Compound & Symmetry & System & Theory & Result & measured \\
\hline
gurimite (Ba$_3$V$_2$O$_8$) & - & - & AM05 & average volume per atom 16 Å³/atom & volume 15.79 Å³/atom (diffraction) \\
marcasite-type FeSe$_2$ & - & - & HSEsol & Fe spin moment 0.00 μ_B & - \\
Co$_3$S$_4$ & Fd-3m & - & vdW-DF2 & average volume per atom 16 Å³/atom & volume 14.84 Å³/atom (diffraction) \\
alpha-quartz-type GaAsO$_4$ & - & - & rVV10 & theoretical VBM–CBM gap 2.8 eV & - \\
Rb$_4$Ge(P$_2$S$_6$)$_2$ & C2/c & r2SCAN+rVV10 optimized structure & G0W0 and the Bethe-Salpeter equation, for the lowest exciton, which may be dark or indirect & theoretical optical bandgap (E$_g$^opt) 3.14 eV & Rb4Ge(P2S6)2 (monoclinic): band gap 3.0 eV \\
BaMnF4 & Cmc21 & - & vdW-DF2 & bulk modulus 52 GPa & - \\
inverse Heusler Fe$_2$CoGa & - & - & PBE0 & average volume per atom 13 Å³/atom & Fe2CoGa (Fm-3m): volume 11.99 Å³/atom (diffraction) \\
A15 Nb$_3$Al & Pm-3n & - & B3LYP & magnetic moment 0.0 μ_B/atom & - \\